{"formula": "Ba4Bi3", "sg": "No. 220", "case": "(111) in-plane biaxial strain of -1.5%", "xc": "DFT (PBEsol)", "cell volume per atom [Å^3/atom]": 40.5, "measured": "unstrained Ba4Bi3 (I-43d): volume = 41.94 Å³/atom (diffraction)"}
{"formula": "Cs2O", "sg": "Pnma", "xc": "DFT-LDA", "calculated minimum direct band gap [eV]": 1.489, "measured": "Cs2O (R-3m): smallest direct gap = 2.2 eV (powder, 4.2 K, optical absorption)"}
{"formula": "SnGeTe2", "case": "two-dimensional (2D) nanosheet", "xc": "PBE0@PBE", "remark": "doubtful", "electron affinity [eV]": 2.78}
{"formula": "SnSiS2Se2", "case": "two-dimensional (2D) nanosheet, lattice fixed to that of SnGeS2Se2", "xc": "r2SCAN meta-GGA", "remark": "doubtful", "electron affinity [eV]": 5.95}
{"formula": "HfZr3O8", "sg": "No. 38", "xc": "LAK", "remark": "doubtful: it includes the strain energy of another functional's geometry", "ΔHf [eV per atom]": -3.82}
{"formula": "Ba4PbSn5O15", "sg": "No. 123", "case": "under +2.25% shear between [100] and [001]", "xc": "DFT-LDA", "strain-induced change in total energy [meV/atom]": 2.019, "shear stress component [GPa]": 2.128}
{"formula": "rutile VO2", "case": "(110) in-plane biaxial strain of +0.75%", "xc": "DFT (PBEsol)", "unit-cell edge length a [Å]": 4.551, "c-axis length [Å]": 2.828, "density [g/cm³]": 4.704, "average nearest-neighbor distance [Å]": 1.914, "shortest bond length from V to its first coordination sphere [Å]": 1.909, "d_max from V to its first coordination shell [Å]": 1.938, "measured": "unstrained VO2 (C4 (rutile type), P42/mnm): density = 4.65 g/cm³; unstrained VO2 (rutile, P42/mnm): a = 4.54 Å (X-ray diffraction)"}
{"formula": "Mg3ScAg4", "sg": "P4/mmm", "case": "P4/mmm order with 50% unlike pairs", "xc": "DFT (PBE)", "near-Fermi-level density of states (DOS, window half-width ≈ 0.4 eV) [states/eV per atom]": 0.470, "energy relative to the ordered Im-3m structure [meV/atom]": -43.22}
{"formula": "cubic Li2S", "case": "+2% biaxial strain in (001), no Poisson relaxation", "xc": "GW (G0W0 from PBE)", "calculated minimum direct band gap [eV]": 5.821}
{"formula": "KSc2AgS4", "sg": "No. 10", "xc": "DFT (PBEsol)", "mean first-shell distance at the S site [Å]": 2.679}
{"formula": "ZrVTa2Ti2C6", "sg": "No. 156", "xc": "LDA (VWN)", "near-Fermi-level density of states (DOS, window half-width ≈ 0.4 eV) [states/eV per atom]": 0.316}
{"formula": "Janus SnSSe", "sg": "P3m1", "case": "+3.6% uniaxial strain along [11-20]", "xc": "PBE+D3", "cell volume per atom [Å^3/atom]": 25.3}